Simulation summary

DFT-LDA predicts that Mg2SeTe (space group R-3m, rhombohedral) has a computed Eg^dir of 1.179 eV.

r²SCAN+D3(BJ) predicts that 3R-MoS2 (remark: without LO-TO splitting) has a top zone-centre optical mode of 471 cm⁻¹. Experiment gives MoS2 (P63/mmc) a highest zone-centre phonon of 470 cm⁻¹ (300 K, infrared reflectivity).

r²SCAN gives CaLaPb6 (space group Fm-3m, cubic) (remark: doubtful) a formation energy referenced to the Pm-3m phases of LaPb3 and CaPb3 of 3.250 meV per atom.

DFT-LDA predicts that kesterite Cu2CdGeSe4 has a cell volume per atom of 22.0 Å³ per atom.

HSE predicts that GaIn2BAs4 (space group P3m1, trigonal) has a lowest zone-center optical phonon frequency (negative if imaginary) of 37.43 cm⁻¹.

rSCAN predicts that BaSiCl5F (space group I4mm, tetragonal) (remark: doubtful: it includes the strain energy of another functional's geometry) has a formation energy referenced to the Fm-3m phases of BaSiF6 and BaSiCl6 of -8.963 meV per atom.

HSE predicts that Ba3Lu2O7 (space group I4/mmm, tetragonal) (+2% (110) biaxial strain) has a cell volume per atom of 17.3 Å³ per atom.

GGA-PBEsol gives BaPdGa3 (space group I4mm, tetragonal) a ρ(300 K) of 23.4 uOhm cm.

SG4 predicts that Zr2Au2GaAl (space group P-6m2, hexagonal) has a cell volume per atom of 17.8 Å³ per atom.

HISS gives CaZnGa2Al (space group I-4m2, tetragonal) (+3% biaxial strain parallel to (001), zero out-of-plane strain) (remark: without LO-TO splitting) a top zone-centre optical mode of 262 cm⁻¹.

TASK predicts that SnHfO3 (space group R3m, rhombohedral) has an electron effective mass m* of 0.44 mₑ.

WC gives half-Heusler TiPtGe (space group F-43m) (+2% uniaxial strain along [001]) a lowest zone-center optical phonon frequency (negative if imaginary) of 187.8 cm⁻¹.

rVV10 predicts that AgGaP2Se5S (space group P1, triclinic) (remark: without LO-TO splitting) has a top zone-centre optical mode of 491 cm⁻¹.

HSE predicts that YCu2In (space group Fm-3m, cubic) (lattice parameters set to HfCu2In values) has a computed Eg of 0.00 eV.

r²SCAN predicts that VCrB2 (space group Amm2, orthorhombic) (at p = 2.5 GPa) has a cell volume per atom of 8.5 Å³ per atom.

GGA-PBEsol predicts that Al2PBi (space group I-42d) has a hole effective mass mh* harmonically averaged over directions of 0.203 mₑ, a VRH shear modulus G of 32.62 GPa, a modulus of elasticity (Hill average) of 83.30 GPa, an elastic stiffness c11 of 92.23 GPa, an elastic stiffness c12 of 45.87 GPa and an elastic stiffness c13 of 48.48 GPa.

r²SCAN predicts that Ti2PdRhZn2In2 (space group P-4m2, tetragonal) has a lowest zone-center optical phonon frequency (negative if imaginary) of -29.92 cm⁻¹.

r²SCAN predicts that Nb2AlN (space group P6_3/mmc, hexagonal) has a formation enthalpy of -0.83 eV/atom.

HSE gives Cs2TiF4Cl2 (space group C2/m, monoclinic) a lowest zone-center optical phonon frequency (negative if imaginary) of 35.96 cm⁻¹.

r²SCAN predicts that BaAl2Si2 (space group P-3m1, trigonal) has a cell volume per atom of 24.3 Å³ per atom. In the lab, BaAl2Si2 (Pnma) shows a volume of 23.12 Å³/atom (10 K, diffraction).

rev-vdW-DF2 predicts that La4Sc4SeS (space group C2/m, monoclinic) (remark: doubtful: it includes the strain energy of another functional's geometry) has a formation enthalpy of -0.56 eV/atom.

HSE gives Cd4S2SeTe (space group R3m) (-0.75% uniaxial strain along [1-100]) a computed Eg^dir of 0.738 eV.

r²SCAN predicts that Ga2GeTe (space group I-42d) (+2% biaxial strain in the (001) plane) has a lowest zone-center optical phonon frequency (negative if imaginary) of 62.48 cm⁻¹.

PBEsol+DMFT gives MnIr (space group Pmma, orthorhombic) (remark: not the ground state) a maximum long-time d-shell magnetic moment in the paramagnetic phase of 0.534 μB, an instantaneous d-shell moment (maximum over sites) of 2.156 μB and a ratio of the quasiparticle effective mass to the band mass of 1.502.

HSE06+D3 gives Se5S3 (space group P1, triclinic) (at p = 4 GPa) a lattice parameter a of 5.132 angstrom, a unit-cell parameter b of 6.571 angstrom, a cell length c of 6.585 angstrom, a crystallographic density Dx of 4.355 g/cm³, an avg. NN distance rNN of 2.154 angstrom and a shortest S–neighbor distance in the first coordination shell of 2.119 angstrom.

r²SCAN predicts that InGa5Sb6 (space group R3) (+1% biaxial strain in the (0001) plane) (remark: without LO-TO splitting) has a top zone-centre optical mode of 214 cm⁻¹.

PBEsol0+SOC gives CdZn3SnO6 (space group R3m) a computed Eg of 2.11 eV.

GGA-PBEsol predicts that Nb3Au2 (space group I4/mmm, tetragonal) (ε_[100] = +3%, uniaxial) has a density of states N(E) averaged over approximately EF ± 0.2 eV of 0.667 states/eV per atom, a strain energy per atom of 5.903 meV per atom and a tension-positive uniaxial stress of 3.578 GPa.

HSE predicts that gamma-Ge3N4 (space group Fd-3m) (+2% uniaxial strain along [001], other dimensions held) has a computed Eg of 3.31 eV.

GGA-PBEsol predicts that InAu2Sb (space group Pm, monoclinic) (ε_[010] = -1.5%, uniaxial) has a lowest zone-center optical phonon frequency (negative if imaginary) of 40.85 cm⁻¹.

DFT-LDA gives WGaAl2 (space group I4/mmm, tetragonal) a formation enthalpy of -0.08 eV/atom.

DFT-LDA predicts that ZnSiN2 (space group R3m, rhombohedral) (at p = 6 GPa) has a cell volume per atom of 9.9 Å³ per atom.